Simulation summary

We ran DFT (r2SCAN) on CrTaN₂ (Imm2) (in the unit cell of TaNbN₂) and found that its magnetic moment is 0.28 Bohr magnetons per atom.

We ran DFT-PBEsol on a two-dimensional structure of Ni₂CoCl₆ and found that its magnetic moment is 0.78 Bohr magnetons per atom.

When VBO₃ (R3̄c) (in the unit cell of CrBO₃) is calculated with DFT-PBEsol, the magnetic moment is 0.40 Bohr magnetons per atom. Measurements on unstrained VBO3 (R-3c) find a saturation moment per atom of 0.362 μB (single crystal, static magnetisation).

We ran hybrid DFT (HSE06) on a sheet of MnBi2Te4 (+0.8% biaxial strain in its plane) and found that its magnetic moment is 0.71 Bohr magnetons per atom.

When Cu₂Ni₂N (P4/mmm) (+0.8% [110] uniaxial strain) is calculated with DFT-PBE, the magnetic moment is 0.08 Bohr magnetons per atom.

When ordered Cd₀.₅Zn₀.₅MnTe₂ (Cm) (+2% (001) biaxial strain) is calculated with PBE+U, the magnetic moment is 1.25 Bohr magnetons per atom.

We ran DFT-PBEsol on MnFeGa4O8 (F-43m) (-1.2% uniaxial strain along [110]) (remark: not the ground state) and found that its magnetic moment is 0.65 Bohr magnetons per atom.

When FeMn₂CSn (P4/mmm) (+1.5% [100] uniaxial strain) is calculated with DFT-PBEsol, the magnetic moment is 0.77 Bohr magnetons per atom.

We ran DFT-PBEsol on Co₂Fe (C2/m) (+0.75% [001] uniaxial strain) and found that its magnetic moment is 1.89 Bohr magnetons per atom.

When MnTl₆O₄ (P6₃mc) is calculated with DFT (r2SCAN), the magnetic moment is 0.46 Bohr magnetons per atom.

We ran DFT-PBEsol on a two-dimensional structure of Ni₂CdBr₆ and found that its magnetic moment is 0.44 Bohr magnetons per atom.

We ran DFT-PBE on SrNi5 (P6/mmm) (on the lattice of LaNi5) and found that its magnetic moment is 0.35 Bohr magnetons per atom.

We ran hybrid DFT (HSE06) on Tl2OsCl3Br3 (Fmm2) and found that its magnetic moment is 0.22 Bohr magnetons per atom.

When MnNBr (P6̄m2) is calculated with LDA+U (remark: not the ground state), the magnetic moment is 1.33 Bohr magnetons per atom.

When Co₂Ru (I4/mcm) is calculated with DFT-PBEsol, the magnetic moment is 1.02 Bohr magnetons per atom.

When VTiBa₂S₆ (P3̄m1) is calculated with DFT (r2SCAN), the magnetic moment is 0.06 Bohr magnetons per atom.

When Mn₂Y₂N₃Cl₃ (P6̄m2) is calculated with DFT (LDA), the magnetic moment is 0.70 Bohr magnetons per atom.

We ran DFT-PBE on Co2PtPd (Cmmm) (spins alternating (100) planes) and found that its magnetic moment is 0.00 Bohr magnetons per atom.

When FeI₂ (P3̄m1) (+3% (0001) biaxial strain) is calculated with DFT (r2SCAN), the magnetic moment is 0.00 Bohr magnetons per atom.

We ran DFT-PBEsol on Mn₃AlAuO₈ (Cm) and found that its magnetic moment is 0.68 Bohr magnetons per atom.

We ran DFT-PBE on VTa₃O₈ (P2/m) and found that its magnetic moment is 0.22 Bohr magnetons per atom.

We ran DFT (r2SCAN) on Cu2CdSnO4 (P-3m1) (-3% uniaxial strain along [1-100]) and found that its magnetic moment is 0.00 Bohr magnetons per atom.

We ran BLYP on MnCaO₂ (I4₁/amd) and found that its magnetic moment is 0.00 Bohr magnetons per atom.

When NaMn5O8 (Pmna) is calculated with PBE+U, the magnetic moment is 1.43 Bohr magnetons per atom.